First-principles data

orthorhombic LiPbAlAs2 (Pmmm) was studied in LDA, where its mean atomic volume equals 24.3 A^3/atom.
monoclinic Ga6Se7 (P21/m) (at 2 GPa) was studied in PBEsol, where its mean atomic volume equals 20.4 A^3/atom.
Within PBE, BaCaTi2O6 (Amm2) (+2% biaxial strain in the (001) plane) is found to have a mean atomic volume of 13.0 A^3/atom.
Within PBEsol, famatinite Cu3SbS4 (I-42m) (-1.5% biaxial strain in the (100) plane) is found to have a mean atomic volume of 18.9 A^3/atom. Experiment gives unstrained Cu3SbS4 (I-42m) a volume of 19.49 Å³/atom (diffraction).
rhombohedral TiRe3S4Te4 (R3m) was studied in PBEsol, where its mean atomic volume equals 21.5 A^3/atom.
sphalerite (zinc sulphide) (+2.4% biaxial strain in the (001) plane) was studied in LDA, where its mean atomic volume equals 18.9 A^3/atom. Measurements on unstrained ZnS (F-43m) find a volume of 19.78 Å³/atom (diffraction).
Within LDA, chalcopyrite copper gallium selenide (I-42d) (+1.6% biaxial strain in the (001) plane) is found to have a mean atomic volume of 21.4 A^3/atom. In the lab, unstrained CuGaSe2 (I-42d) shows a volume of 21.76 Å³/atom (293 K, diffraction).
Within PBEsol, antiperovskite tetracobalt nitride (+2.4% uniaxial strain along [111]) is found to have a mean atomic volume of 10.0 A^3/atom.
Within PBE, rhombohedral manganese(II) titanate (R3c) (+3% biaxial strain in the (0001) plane) is found to have a mean atomic volume of 11.2 A^3/atom. In the lab, unstrained MnTiO3 (R-3) shows a volume of 10.89 Å³/atom (diffraction).
Tl2Ga2Se3Te (P3m1) was studied in MACE-MPA-0+D3(BJ) (machine-learned potential), where its mean atomic volume equals 27.8 A^3/atom.
trigonal zirconium orthosilicate (P321) was studied in rigid-ion Morse (force field), where its mean atomic volume equals 21.3 A^3/atom. When ZrSiO4 (I41/amd) is measured, the volume is 10.93 Å³/atom (diffraction).
rhombohedral ordered Mg0.5Zn0.5O (R-3m) (+3% uniaxial strain along [0001]) was studied in optB88-vdW, where its mean atomic volume equals 10.0 A^3/atom.
monoclinic zinc metavanadate (C2) (at 15 GPa) was studied in LDA, where its mean atomic volume equals 9.5 A^3/atom. Experiment gives ZnV2O6 (C2) at ambient pressure a volume of 11.07 Å³/atom (diffraction).
monoclinic Pb3CdSe4 (C2/m) was studied in PBE, where its mean atomic volume equals 28.6 A^3/atom.
monoclinic ordered Ge0.25Si0.75 (P2/m) (-0.8% biaxial strain in the (100) plane) was studied in Tersoff (force field), where its mean atomic volume equals 20.4 A^3/atom.
orthorhombic lanthanum lutetium oxide (-1.5% uniaxial strain along [010]) was studied in SevenNet-l3i5 (machine-learned potential), where its mean atomic volume equals 14.6 A^3/atom.